Computed values

- cubic perovskite SrNbO3 (Pm-3m), at 15 GPa: MS0 volume per atom 12.3 Å³/atom [measured: SrNbO3 (Pnma) at ambient pressure: volume 13.07 Å³/atom (diffraction)]
- C7H5Br2NO2 (P-1), -3% uniaxial strain along [001]: HSE06+D3(BJ) volume per atom 12.2 Å³/atom [measured: unstrained C7H5Br2NO2 (P-1): volume 12.35 Å³/atom (293 K, diffraction)]
- LiCd2InSe4 (I-42m): DFT (PBEsol) volume per atom 27.1 Å³/atom
- Ru4GaGe3 (R3, rhombohedral): DFT (PBEsol) volume per atom 14.0 Å³/atom
- ZrIr6Al (P4/mmm, tetragonal), ε_[001] = -1%, uniaxial: PET-MAD-S 1.6 (machine-learned potential) volume per atom 14.8 Å³/atom
- karrooite (magnesium dititanate): DFT (PBEsol) volume per atom 11.3 Å³/atom [measured: volume 11.37 Å³/atom (diffraction)]
- pyrite-type lead(IV) oxide, ε_[001] = +4.5%, uniaxial: MACE-MPA-0 (machine-learned potential) volume per atom 13.8 Å³/atom [measured: unstrained PbO2 (P42/mnm): volume 13.88 Å³/atom (diffraction)]
- CaGeS2O8 (R-3m, rhombohedral): DFT (PBEsol) volume per atom 12.1 Å³/atom
- Mg6SnO8 (Fm-3m, cubic): DFT (r2SCAN) volume per atom 10.3 Å³/atom
- LiAlSnPbO6 (R3, rhombohedral): MACE-MPA-0 (machine-learned potential) volume per atom 11.7 Å³/atom
- Au4Ag4Ge (I4/mmm): hybrid DFT (HSE06) volume per atom 17.6 Å³/atom
- Pb2CdSn2S5 (R-3m), -0.5% biaxial strain in the (0001) plane: DFT (r2SCAN) volume per atom 24.4 Å³/atom